First-principles data

antiferrodistortive SrTiO3 by rigid-ion Morse (force field) (remark: doubtful) => mean atomic volume 12 Å3/atom; vs experimental value: volume = 11.84 Å³/atom (diffraction)
tetragonal ordered Hf0.2Zr0.8N (space group I4/mmm), +0.75% biaxial strain in the (110) plane by PET-OMat-S (machine-learned potential) => mean atomic volume 12 Å3/atom